Calculated properties

formula; space group; case; functional; remark; result; experiment
MnPtNi6; P4/mmm, #123; -; DFT (PBEsol); -; "a 3.554 Å; c 7.118 Å; ρ 11.12 g/cm³; average nearest-neighbour interatomic distance 2.486 Å; shortest Ni–neighbor distance in the first coordination shell 2.477 Å; maximum distance from Ni to its first-shell neighbors 2.553 Å"; -
AlGaO3; R-3, #148; -; DFT (PBEsol); -; "a 4.886 Å; c 13.26 Å; ρ 5.258 g/cm³; average nearest-neighbour interatomic distance 1.884 Å; shortest Al–neighbor distance in the first coordination shell 1.876 Å; maximum distance from Al to its first-shell neighbors 1.961 Å"; -
MgBiVO5; P21/c; +1.6% biaxial strain in the (001) plane; DFT (PBEsol); -; "a 5.399 Å; lattice parameter b 11.73 Å; c 7.792 Å; ρ 5.351 g/cm³; average nearest-neighbour interatomic distance 1.855 Å; shortest V–neighbor distance in the first coordination shell 1.690 Å"; "MgBiVO5 (P21/c): a = 5.305 Å (single crystal, single-crystal X-ray diffraction, on the paper's own axes); unstrained MgBiVO5 (P21/c): density = 5.455 g/cm³ (powder, calculated from X-ray cell, X-ray diffraction)"
BaAg2S2; P-3m1, #164; -; DFT (PBEsol); -; "a 4.314 Å; c 7.148 Å; ρ 6.012 g/cm³; average nearest-neighbour interatomic distance 2.715 Å; shortest S–neighbor distance in the first coordination shell 2.616 Å; maximum distance from S to its first-shell neighbors 2.628 Å"; a = 4.386, c = 7.194 Å (X-ray diffraction)
TaMo2ReS8; Pmm2, #25; -; r2SCAN+D3(BJ); -; "a 3.237 Å; lattice parameter b 11.96 Å; c 5.557 Å; ρ 6.292 g/cm³; average nearest-neighbour interatomic distance 2.401 Å; shortest S–neighbor distance in the first coordination shell 2.381 Å"; -
CoGeCrO4; Pnma; -; PBE+U; -; "a 10.52 Å; lattice parameter b 6.377 Å; c 5.003 Å"; -
AgAuCd2Bi2; R3m, #160; (0001) biaxial strain, ε = -1%; DFT (PBE); -; "a 4.783 Å; c 23.90 Å; ρ 9.970 g/cm³; average nearest-neighbour interatomic distance 2.942 Å; shortest Au–neighbor distance in the first coordination shell 2.939 Å; maximum distance from Au to its first-shell neighbors 2.968 Å"; -
Al8P7As; R3m, #160; (0001) biaxial strain, ε = -1.5%; DFT (PBE); -; "a 3.854 Å; c 77.28 Å; ρ 2.544 g/cm³; average nearest-neighbour interatomic distance 2.372 Å; shortest As–neighbor distance in the first coordination shell 2.411 Å; maximum distance from As to its first-shell neighbors 2.469 Å"; -
ZrTi7Si8; Pmmm; -; r2SCAN meta-GGA; -; "a 3.679 Å; lattice parameter b 7.655 Å; c 8.451 Å; ρ 4.542 g/cm³; average nearest-neighbour interatomic distance 2.643 Å"; -
Cd2SeTe; P3m1, #156; -2% uniaxial deformation along [1-100]; DFT (PBEsol); -; "a 4.378 Å; c 7.286 Å; ρ 5.836 g/cm³; average nearest-neighbour interatomic distance 2.667 Å; shortest Te–neighbor distance in the first coordination shell 2.757 Å; maximum distance from Te to its first-shell neighbors 2.802 Å"; -
BaSrMn2O6; P-6m2, #187; -; DFT (PBEsol); -; "a 5.550 Å; c 4.834 Å; ρ 5.548 g/cm³; average nearest-neighbour interatomic distance 2.074 Å"; -
Hf2RuNi; P4/mmm; +1% biaxial strain in the (001) plane; DFT (PBEsol); -; "a 3.201 Å; c 6.311 Å; ρ 13.27 g/cm³; average nearest-neighbour interatomic distance 2.751 Å; shortest Ru–neighbor distance in the first coordination shell 2.774 Å; maximum distance from Ru to its first-shell neighbors 2.774 Å"; -
Sb2RuFeO6; Pmm2, #25; -; DFT (PBEsol); doubtful; "a 3.675 Å; lattice parameter b 7.456 Å; c 4.650 Å; ρ 6.469 g/cm³; average nearest-neighbour interatomic distance 1.952 Å"; -
RbCdNiF6; Imma, #74; -; PBE+U; -; "a 7.372 Å; lattice parameter b 7.619 Å; c 9.892 Å"; -
HfZrO4; R-3m, #166; -; DFT (PBEsol); -; "a 3.564 Å; c 34.93 Å; ρ 8.652 g/cm³; average nearest-neighbour interatomic distance 2.175 Å; shortest Zr–X distance (X any atom) 2.186 Å"; -
TaRe; Cmmm, #65; -0.5% uniaxial deformation along [010]; DFT-LDA; -; "a 3.146 Å; lattice parameter b 4.487 Å; c 4.412 Å; ρ 19.58 g/cm³; average nearest-neighbour interatomic distance 2.709 Å; shortest Ta–neighbor distance in the first coordination shell 2.709 Å"; -